Calculated properties

We ran PBEsol on PbSnAs₂ (lead tin arsenide) in I4̄2d and found that its formation energy is 0.1 eV/atom.

When SrCaMgTe₃ (strontium calcium magnesium telluride) in C2/c is calculated with PET-OMat-S (machine-learned potential), the formation energy is -1.4 eV/atom.

When K₃F₂Cl in P3̄m1 is calculated with r²SCAN, the formation energy is -2.7 eV/atom.

When ordered Ta₀.₅Nb₀.₅P in Pmm2 is calculated with r²SCAN, the formation energy is -1.1 eV/atom.

When Cu4Pt in C2/m is calculated with HSE06 (remark: doubtful: it includes the strain energy of another functional's geometry), the formation energy is -0.1 eV/atom.

When AsVO4 in I41/amd is calculated with PBEsol, the formation energy is -1.7 eV/atom.

When Mg₂OsRuO₈ (magnesium osmium ruthenium oxide) in P2 is calculated with PBEsol (remark: doubtful), the formation energy is -1.6 eV/atom.

We ran r²SCAN+SOC on SrAuIn₂Ge (strontium gold indium germanide) in I4mm and found that its formation energy is -0.6 eV/atom.

When SrPb4Se2S3 in Immm is calculated with PBEsol, the formation energy is -0.9 eV/atom.

We ran OFR2 on HfZr₂NbN₄ (hafnium zirconium niobium nitride) in Pmm2 (remark: doubtful: it includes the strain energy of another functional's geometry) and found that its formation energy is -1.8 eV/atom.

When AlNbO4 in I-4m2 (started as Imm2) is calculated with SCAN+rVV10, the formation energy is -3.1 eV/atom.

We ran PET-OMAD-S (machine-learned potential) on ordered In₀.₇₅Ga₀.₂₅Sb in I4̄2m and found that its formation energy is -0.1 eV/atom.

We ran AM05 on InAl3SbAs3 in Pm (remark: doubtful: it includes the strain energy of another functional's geometry) and found that its formation energy is -0.3 eV/atom.

We ran SevenNet-0 (machine-learned potential) on the Hf-Zr-Co-Ni compound HfZrCoNi in Amm2 and found that its formation energy is -0.4 eV/atom.

When Li₄NI in R3̄m is calculated with r²SCAN, the formation energy is -0.8 eV/atom.

When CsCl-type rhodium aluminide is calculated with PBEsol, the formation energy is -1.1 eV/atom. In the lab, RhAl (Pm-3m) shows a formation enthalpy of -212.7 kJ/mol (powder, direct synthesis calorimetry).